Within HSE06, Co at the Zn position (Co_Zn) in tetragonal ZnV2O4 (#141) (substituted fraction x = 1/4) (remark: not the ground state) is found to have a net spin moment of the cell of 19 μB and a largest spin moment on one atom of 2.636 μB.
Within PBEsol, the (111) facet of cubic Se (#221) (thickness t = 16.1 Å) is found to have a work function of 5.05 eV. In experiments on Se (gray, P3121), the work function is 5.9 eV (listed as electronic, not thermal, work function).
tetragonal YTiNbIr2 (#119) was studied in PET-OMAD-S (machine-learned potential), where its lowest optical phonon at the zone centre (negative if imaginary) equals 102.5 cm⁻¹.
orthorhombic AlGaTe5 (#36) was studied in r²SCAN+rVV10, where its volume equals 32.7 Å³/atom.
Neutral Ta on the Al site (Ta_Al) (site 1 of 2) in tetragonal TaIr5Al4 (#123) (40-atom supercell) was studied in r²SCAN+SOC, where its density of states within about 0.4 eV of the Fermi level equals 0.223 states/eV per atom.
hexagonal Zr3Au3Cu2 (#189) was studied in r2SCAN, where its lattice constant a equals 6.899 Å and its lattice constant c equals 3.491 Å.
orthorhombic Ba2Sr2PBr5 (#71) was studied in PBEsol, where its calculated band gap equals 1.77 eV.
Within r2SCAN, monoclinic Cd5ZnTe6 (#6) is found to have a calculated widest gap near the Fermi level of 1.182 eV and a calculated gap between filled and empty levels of 1.182 eV.
Cu at the Ge position (Cu_Ge) in L12 Fe3Ge (substituted fraction x = 1/8) was studied in r²SCAN+rVV10 (remark: doubtful), where its net spin moment of the cell equals 60.47 μB.
Within r2SCAN, the (111) facet of cubic Nb2Ru6B (#225) (thickness t = 4.5 Å) is found to have a calculated band gap of 0.00 eV.
Within LDA, Cd at the Cu position (Cd_Cu) in orthorhombic La2Cu2O5 (#55) (substituted fraction x = 1/8) is found to have a density of states within about 0.4 eV of the Fermi level of 0.224 states/eV per atom.
Within r²SCAN+SOC, triclinic Ag9AuSn4 (#1) (dopants on mutually distant sites) (remark: doubtful: it includes the strain energy of another functional's geometry) is found to have an interaction energy of the pair (negative for attraction) of 0.000 eV.
Within r²SCAN+rVV10, SnPb3Se4 (C2/m) is found to have a shear modulus (Hill average) of 12.83 GPa, a Young's modulus (Hill average) of 32.70 GPa and a Poisson's ratio (Hill average) of 0.275.
Within PBEsol, a neutral O vacancy (next to 3 Mg and 1 Sn) in Mg4HfSnO8 (F-43m) (28-atom cell) is found to have a calculated widest gap near the Fermi level of 1.736 eV and a calculated gap between filled and empty levels of 1.736 eV.
Within HSE06, the (100) facet of tetragonal FePt2Ni (#119) (thickness t = 5.6 Å) (remark: doubtful: it includes the strain energy of another functional's geometry) is found to have a surface energy of 1.99 J/m2.
W substituting for Sn (site 1 of 2) in SnS2 (R-3m) (1 in 12) was studied in HSE06, where its calculated widest gap near the Fermi level equals 0.803 eV and its calculated gap between filled and empty levels equals 0.000 eV. In the lab, undoped SnS2 (P-3m1) shows a band gap of 2.28 eV (single crystal, 300 K, indirect, XPS and IPES).
HfZr5Al6 (Ima2) (far pair) was studied in MACE-MPA-0 (machine-learned potential), where its interaction energy of the pair (negative for attraction) equals 0.000 eV.
Within r2SCAN, a neutral Hf vacancy defect (Vac_Hf) in hexagonal HfNi3Ge2 (#194) (supercell size: 36 atoms, reference: pure elements) is found to have a defect formation energy of 3.08 eV.
A slab model of the (100) surface of CoPt2Ni (~9 Å slab cut parallel to {110} of the tetragonal parent structure, with Pd occupying the outermost Pt sites) was studied in HISS, where its calculated band gap equals 0.00 eV.
tetragonal ZrO2 (#125) was studied in MACE-MPA-0 (machine-learned potential), where its energy of formation equals -3.48 eV/atom. As measured, ZrO2 (baddeleyite, P21/c) has a formation enthalpy of -1100.6 kJ/mol (298 K).
The (10-10) surface of CdSnCl6 (R-3) (9.0 Å film) was studied in BEEF-vdW, where its ionization energy equals 7.75 eV.
Within r²SCAN+rVV10, the (311) facet of L12 NbRh3 (thickness t = 7.0 Å) is found to have a work function of 4.36 eV.
Zn at the Ta position (Zn_Ta) in 1T-TaS2 (doped with 5.56% zinc) was studied in HSE06+D3(BJ) (remark: doubtful: the cells may differ in a second way, such as a distortion that only some of them made, so their differences needn't come from the stated change), where its density of states within about 0.4 eV of the Fermi level equals 0.303 states/eV per atom.
The (001) facet of tetragonal Mg4VO5 (#87) (thickness t = 4.2 Å) was studied in HSE06 (remark: not the ground state), where its ionization energy equals 2.97 eV.
Re at the Bi position (Re_Bi) in tetragonal Bi2O2Se (#139) (substituted fraction x = 1/18) was studied in HSE06 (remark: doubtful), where its calculated widest gap near the Fermi level equals 0.421 eV.
tetragonal Ti4Ru5Al (#123) was studied in HSE12s, where its bulk modulus equals 249 GPa.
Within r2SCAN, a neutral Sn vacancy defect (Vac_Sn) in trigonal La3CoAl3Sn2 (#157) (supercell size: 27 atoms, reference: pure elements) is found to have a defect formation energy of 1.90 eV.
Within r2SCAN, orthorhombic NiV2O6 (#38) is found to have a largest spin moment on one atom of 1.644 μB.
Within PET-OMat-S (machine-learned potential), orthorhombic NiSe2 is found to have a volume of 18.1 Å³/atom. In experiments on NiSe2 (Pa-3), the volume is 17.65 Å³/atom (diffraction).
Within LDA, the (100) surface of PdZn3 (I4/mmm) (9.2 Å film) is found to have a work function of 4.74 eV.
Within TPSS, triclinic Al21Si2P10As9 (#1) (middle one of the dopant pairs) (remark: doubtful: it includes the strain energy of another functional's geometry) is found to have an interaction energy of the pair (negative for attraction) of -0.080 eV.
Neutral Tl on the Sc site (Tl_Sc) in cubic Sc3TlB (#221) (supercell size: 35 atoms, reference: pure elements) was studied in HSE06 (remark: doubtful: it includes the strain energy of another functional's geometry), where its defect formation energy equals 1.16 eV.